Q: What does PET-OMat-S (machine-learned potential) give for neutral V<sub>In</sub> in indium gallium nitride (InGaN<sub>2</sub>) in P3m1, #156 (36-atom cell, from the pure elements)?
A: The formation energy is 5.88 eV.

Task: estimate the optB88-vdW result for O<sub>8</sub>Si<sub>2</sub>SnTi in P3m1, #156.
Answer: hole mass (harmonic mean over directions) 1.691 m_e

Q: What does PET-MAD-S 1.6 (machine-learned potential) give for the (11-20) surface of CuPt-ordered InAlP2 in R3m (4.0 Å film)?
A: The surface energy is 0.67 J/m2.

Task: estimate the PW91 result for the (110) facet of Ru-Co-Al compound RuCoAl<sub>2</sub> in P4/mmm, #123 (10.3 Å film).
Answer: density of states within about 0.2 eV of the Fermi level 0.777 states/eV per atom

Task: estimate the DFT-r2SCAN result for neutral Hf<sub>Ti</sub> (next to 3 N and 3 O) in Hf<sub>3</sub>N<sub>4</sub>O<sub>6</sub>Ti<sub>3</sub> in Amm2, #38 (48-atom cell).
Answer: mean outward shift of the defect site's first shell of neighbours 0.069 Å and largest shift of a host atom 0.114 Å

Q: What does DFT (LDA) give for SeTeW in P6<sub>3</sub>mc, #186?
A: The hole mass (harmonic mean over directions) is 1.012 m_e.

Task: estimate the PBE+D3(BJ) result for an atomically thin sheet of 2H-tantalum disulfide (3 layers).
Answer: work function 5.97 eV
As measured, TaS2 (P63/mmc) has a work function of 5.6 eV.

Q: What does MACE-MPA-0 (machine-learned potential) give for the (110) facet of cesium potassium tin chloride (CsKSnCl<sub>6</sub>) in F-43m, #216 (7.4 Å film)?
A: The surface energy is 0.07 J/m2.

Task: estimate the PET-OMat-S (machine-learned potential) result for a neutral Ta vacancy in Ti2NbTaSi4 in Pmmm (32-atom cell, from the pure elements).
Answer: formation energy 1.55 eV

Q: What does DFT-PBEsol give for a sheet of MoTe2?
A: The theoretical band gap is 1.08 eV.

Task: estimate the PBE+D3 result for Al<sub>Si</sub> (site 1 of 2) in 4H-silicon carbide (1 in 16) (remark: doubtful: it includes the strain energy of another functional's geometry).
Answer: substitution energy 1.67 eV

Task: estimate the HSE06@PBE result for a sheet of 14H-CdI2 in P3m1 (3 layers).
Answer: electron affinity 3.64 eV

Q: What does DFT-PBEsol give for the (11-20) surface of TiTaSi2 in P-6m2 (5.8 Å film)?
A: The density of states within about 0.2 eV of the Fermi level is 0.777 states/eV per atom.

Task: estimate the DFT-PBE result for Cu<sub>3</sub>S<sub>3</sub>SeTa in R3m, #160.
Answer: density 5.171 g/cm³, mean distance to the nearest neighbour 2.349 Å, lattice constant a 7.996 Å, lattice constant c 9.513 Å, mean distance from S to its 4 nearest neighbours 2.355 Å and mean distance from Se to its 4 nearest neighbours 2.499 Å

Q: What does DFT (LDA) give for the (110) surface of CoCuAl2 in P4/mmm (10.1 Å film)?
A: The theoretical band gap is 0.00 eV.

Q: What does DFT (LDA) give for Ga<sub>Si</sub> in zinc metasilicate in R32, #155 (25% Ga)?
A: The theoretical widest gap near the Fermi level is 2.725 eV and the theoretical gap between filled and empty levels is 0.000 eV.

Task: estimate the PBE+D3(BJ) result for B<sub>Sn</sub> in Ge<sub>4</sub>SiSn<sub>3</sub> in P-43m, #215 (1 in 12) (remark: doubtful).
Answer: density of states within about 0.4 eV of the Fermi level 0.124 states/eV per atom

Task: estimate the BLYP result for the nickel monosilicide(010) surface in Pmmn, #59 (14.6 Å film).
Answer: work function 4.26 eV
Measurements on NiSi (Pnma) find a work function of 4.82 eV.

Q: What does revPBE give for the β-molybdenum disilicide(0001) surface in P6<sub>2</sub>22, #180 (11.0 Å film)?
A: The work function is 4.07 eV.
In the lab, MoSi2 (I4/mmm) shows a work function of 4.73 eV.

Q: What does revTPSS give for hafnium zirconium nitride (HfZrN<sub>2</sub>) in P-6m2, #187?
A: The density of states within about 0.4 eV of the Fermi level is 0.262 states/eV per atom.

Task: estimate the DFT-PBEsol result for neutral O<sub>i</sub> in BrClF<sub>2</sub>Pb<sub>2</sub> in P4mm, #99 (24-atom cell).
Answer: largest shift of a host atom 0.745 Å

Task: estimate the HSE06@PBE result for an atomically thin sheet of MoSeTe in P-3m1, #164 (4 layers).
Answer: theoretical band gap 0.85 eV

Task: estimate the HSE06@PBE result for neutral Ga<sub>In</sub> (site 2 of 4) in a sheet of Ga<sub>2</sub>In<sub>4</sub>SSe<sub>5</sub> (36-atom cell) (remark: doubtful).
Answer: electron affinity 3.84 eV

Task: estimate the DFT-PBE result for tantalum ruthenium nitride (TaRuN) in P4/nmm, #129.
Answer: lowest optical phonon at the zone centre (negative if imaginary) 55.83 cm⁻¹